Simulation summary

wurtzite GaP (#186) (+1.6% uniaxial strain along [11-20]) was studied in HSE06, where its computed VBM–CBM gap equals 1.99 eV. Measurements on GaP (P63mc) find a band gap of 2.19 eV (nanostructure, film, 10 K, photoluminescence excitation).

Within PBEsol, Rb4HCl3 (#65) (at 2 GPa) (remark: without LO-TO splitting) is found to have a highest Γ-point phonon frequency of 546 1/cm.